First-principles data

Compound, Symmetry, System, Functional, Remark, Result, experimental value
Pd13Au3, Amm2, "Ni substituting for Pd (site 1 of 7), 1 in 26", r²SCAN, -, cell parameter a 7.889 Å; unit cell dimension b 7.859 Å; cell length c 7.908 Å; mean dopant-site bond length (CN = 12) 2.740 Å; relative variation of the volume per atom -0.592 %, -
Co3Ir3Mo2, No. 187, "point defect Ru_Co, 1 in 9", r²SCAN+rVV10, -, density of electronic states g(E) within roughly 0.4 eV on either side of the Fermi level 0.599 states/eV per atom; electron spin polarization in an energy window around EF -7.36 %; cell spin magnetic moment 9.69 Bohr magnetons; largest local spin magnetic moment μ_spin 1.540 Bohr magnetons, -
AsGa2In2N3, No. 8, "point defect V_In⁰ (next to 2 N), 32-atom cell", PBEsol, -, density of electronic states g(E) within roughly 0.4 eV on either side of the Fermi level 0.082 states/eV per atom, -
ordered K0.5Rb1.5Al2As2O, No. 1, -, mBEEF, -, electron band mass 0.35 m_e, -
AsIn6P5, No. 25, "point defect V_P⁰ (site 3 of 3), 24-atom cell", HSE06, -, theoretical widest band gap in the vicinity of the Fermi level 0.509 eV; theoretical energy gap between occupied and unoccupied states 0.000 eV, -
CaIrNiP2, No. 119, -, r²SCAN+rVV10, -, density of electronic states g(E) within roughly 0.2 eV on either side of the Fermi level 0.582 states/eV per atom, -
CsKCd2Sb2, P-3m1, "neutral Sb vacancy, 24-atom cell, from the pure elements", HSE06, doubtful: it includes the strain energy of another functional's geometry, E_f 2.46 eV, -
In2N2Sr, No. 194, "point defect V_In⁰, 40-atom cell", HSE06, -, theoretical widest band gap in the vicinity of the Fermi level 0.243 eV; theoretical energy gap between occupied and unoccupied states 0.000 eV; cell spin magnetic moment 1 Bohr magnetons; largest local spin magnetic moment μ_spin 0.274 Bohr magnetons, -
AgCl6Na2Pb, No. 146, "point defect S_Cl (site 2 of 2), 1 in 24", HSE06, -, density of electronic states g(E) within roughly 0.4 eV on either side of the Fermi level 0.195 states/eV per atom, -
GaBiTe2, R-3m, "(10-10) surface, 3.8 Å film", r²SCAN, -, vacuum work function 4.72 eV, -
Mg7RuY3, No. 194, -, vdW-DF2, -, density of electronic states g(E) within roughly 0.4 eV on either side of the Fermi level 0.684 states/eV per atom, -
Co2Fe6N, -, "(101)-oriented film, about 8 Å thick (on the ordered crystal's own axes), with Cu for the outermost Co", PBEsol, -, density of electronic states g(E) within roughly 0.2 eV on either side of the Fermi level 0.965 states/eV per atom; electron spin polarization in an energy window around EF -45.68 %; largest local spin magnetic moment μ_spin 2.345 Bohr magnetons, -
Au2Nb, No. 191, -, PBEsol+DMFT, -, largest long-lived d-shell local moment in the paramagnetic state 0.134 Bohr magnetons; instantaneous d-shell moment (maximum over sites) 1.778 Bohr magnetons, -
Si4Y3, No. 63, "point defect Y_i⁰, 28-atom cell", PBEsol, -, density of electronic states g(E) within roughly 0.4 eV on either side of the Fermi level 0.424 states/eV per atom, -
FeB-type LaSi, Pnma, -, r²SCAN, -, cell parameter a 8.491 Å; unit cell dimension b 4.010 Å; cell length c 6.069 Å; D_calc 5.368 g/cm3; average nearest-neighbour interatomic distance 2.835 Å; shortest interatomic distance d_min 2.513 Å, "a = 8.392, b = 3.999, c = 6.062 Å (X-ray diffraction, on the paper's own axes), density 5.43 g/cm³ (X-ray)"
ordered GaSe0.5S0.5, -, "point defect V_Ga⁰ (next to 1 Ga, 2 S and 1 Se) in a sheet, 32-atom cell", r²SCAN, -, cell spin magnetic moment 1 Bohr magnetons; largest local spin magnetic moment μ_spin 0.127 Bohr magnetons, -
GeTaTi2, No. 123, "point defect In_Ge, 1 in 8", MS0, doubtful: it includes the strain energy of another functional's geometry, substitution energy 1.23 eV, -
CaPd2Sb, No. 62, -, r²SCAN, -, cell parameter a 7.652 Å; unit cell dimension b 7.195 Å; cell length c 6.120 Å; D_calc 7.386 g/cm3; average nearest-neighbour interatomic distance 2.749 Å; shortest interatomic distance d_min 2.632 Å, -
CrF8Sc2, No. 12, "(110)-oriented surface, 15.3 Å film", HSE06, -, largest local spin magnetic moment μ_spin 3.321 Bohr magnetons, -
2H-vanadium diselenide, -, "2D sheet, 1 layer", PBEsol+DMFT, -, largest long-lived d-shell local moment in the paramagnetic state 0.682 Bohr magnetons; instantaneous d-shell moment (maximum over sites) 1.892 Bohr magnetons; quasiparticle mass enhancement 1.760, -
NbPd4Pt, No. 65, "(100)-oriented surface, 3.9 Å film", HSE06, -, theoretical E_gap 0.00 eV, -
AsCuZn, No. 36, "point defect S_As, 1 in 8", LDA, doubtful: it includes the strain energy of another functional's geometry, substitution energy -0.30 eV, -
GaNiV4, No. 65, -, PBEsol+DMFT, -, largest long-lived d-shell local moment in the paramagnetic state 0.216 Bohr magnetons; instantaneous d-shell moment (maximum over sites) 1.883 Bohr magnetons; quasiparticle mass enhancement 1.286, -
Cd2GaLiTe4, No. 121, -, PBEsol+D3(BJ), -, hole conductivity effective mass (directional harmonic mean) 0.272 m_e; shear modulus (VRH average) 12.98 GPa; VRH-averaged elastic modulus E 35.09 GPa; C11 50.49 GPa; C12 32.53 GPa; C13 34.85 GPa, -